DFT results

When a (001) slab of monoclinic Be2(BO3)(OH) (P21) is calculated with r²SCAN+rVV10, the ionization energy is 7.11 eV.
When a (100) slab of monoclinic Cu2Al2SeS3 (Pm) is calculated with r²SCAN+rVV10, the electron affinity χ from a semilocal functional is 3.15 eV and the semilocal ionisation potential IP = E_vac − E_V is 5.09 eV.
We ran DFT-HSE06 on CsCaP (P63/mmc) and found that its calculated band gap is 1.07 eV.
When monoclinic ZrTaTe4 (C2/m) is calculated with r²SCAN+rVV10, the average volume per atom is 28.9 Å³/atom.
We ran DFT-PBEsol on CsAu(IO3)4 (C2) and found that its formation energy from the elements is -0.50 eV atom⁻¹.
When rock-salt CaO (Fm-3m) is calculated with DFT-HSE06, the calculated smallest direct band-gap energy E_g,dir is 5.73 eV. When it is measured, the smallest direct gap is 7.08 eV (assigned to Γ though others put the least direct gap at X, at an unstated temperature).
When triclinic CaZn26OS26 (P1) is calculated with DFT-r2SCAN, the net magnetic moment μ is 0.00 μB per atom.
We ran an optimally tuned hybrid (PBE-based, with a spin-orbit correction) on Sc2O2Se (P-3m1) and found that its calculated smallest vertical gap minus fundamental gap at the optimally tuned hybrid level is 0.78 eV.
We ran our DFT code (r²SCAN) on Nb-doped MoTe2 (10^20.6 cm⁻³) grown at 800 °C with an anion share of 0.3 and found that its log10 hole carrier concentration (cm-3) is 20.60, its acceptor ionization energy E_A is 0.0649 eV and its dopant chemical potential relative to saturation is -0.220 eV.
When KAc3P2Te2 (R-3m) is calculated with r²SCAN+rVV10, the volumetric mass density is 6.09 g/cm3, the ΔE vs. competing phases is 29 meV atom⁻¹ and the E_coh per atom is 4.79 eV atom⁻¹.
We ran r²SCAN+rVV10 on CsPt5GaP2 (P4/mmm) and found that its volumetric mass density is 12.07 g/cm3, its ΔE vs. competing phases is -79 meV atom⁻¹, its E_coh per atom is 5.25 eV atom⁻¹ and its density of states at the Fermi level is 0.15 per eV per atom.
When rhombohedral UMoO6 (R3) is calculated with DFT-r2SCAN, the volumetric mass density is 5.98 g/cm3, the ΔE vs. competing phases is 116 meV atom⁻¹ and the E_coh per atom is 6.08 eV atom⁻¹.
When monoclinic La2Co2Ga (C2/c) is calculated with DFT-r2SCAN, the formation energy from the elements is -0.19 eV atom⁻¹.
We ran learned potential, on a structure that it relaxed and DFT didn't on a (110) slab of orthorhombic DyCo2NiB2 (Cmmm) and found that its N adsorption energy from a machine-learned potential (structure relaxed with the same potential) is -1.41 eV.
When BMe(OCH2CF3)(NMe2), 250 °C is calculated with our DFT code (PBE-D3), the TS energy on the oxide surface is 0.36 eV, the reaction energy on oxide is -0.12 eV, the log₁₀ of the selectivity S for oxide is 2.23 and the log10 of the precursor exposure needed to coat the hole, in Pa·s is 6.69.
We ran DFT-r2SCAN on rhombohedral K4CdAs2 (R-3m) and found that its net magnetic moment μ is 0.00 μB per atom.
We ran DFT-r2SCAN on LiErO2 (I41/amd) and found that its average volume per atom is 12.3 Å³/atom. Measurements on it find a volume of 12.53 Å³/atom (diffraction).
We ran VASP (PBE) on GaN:Ca and found that its defect level above the VBM is 0.3835 eV, its common logarithm of the hole capture coefficient C_h is -5.55 cm³/s, its peak temperature in deep level transient spectroscopy is 171 K and its radiative C_n is 1.55 10⁻¹³ cm³/s.
When Na-doped SnSe (10^18.8 cm⁻³) grown at 420 °C with an anion share of 1 is calculated with HSE (33% exact exchange), the acceptor ionization energy E_A is 0.00300 eV.
When a (121) slab of orthorhombic Tm3Cu4Ge4 (Immm) is calculated with DFT-r2SCAN (remark: on (121), nearest to Ge and Tm), the E_a(NH3* dissociation, r2SCAN) is 1.17 eV and the r2SCAN saddle-point energy for NH3 dissociation is -0.10 eV.
We ran DFT-PBE on rock-salt LaSe (Fm-3m) and found that its volumetric mass density is 6.36 g/cm3, its E_coh per atom is 5.42 eV atom⁻¹ and its density of states at the Fermi level is 0.68 per eV per atom. When LaSe (Fm-3m) is measured, the cohesive energy is 1062 kJ/mol, or 5.503 eV per atom (extrapolated to 0 K from high temperature, Knudsen effusion mass spectrometry).
When rhombohedral MgNiF6 (R-3) is calculated with DFT-r2SCAN, the net magnetic moment μ is 0.00 μB per atom.
We ran r²SCAN+rVV10 on hexagonal CsScO2 (P63/mmc) and found that its average volume per atom is 15.9 Å³/atom.
When rhombohedral BaScCu8 (R-3m) (non-spin-polarized) is calculated with DFT-r2SCAN, the formation energy from the elements is -0.02 eV atom⁻¹.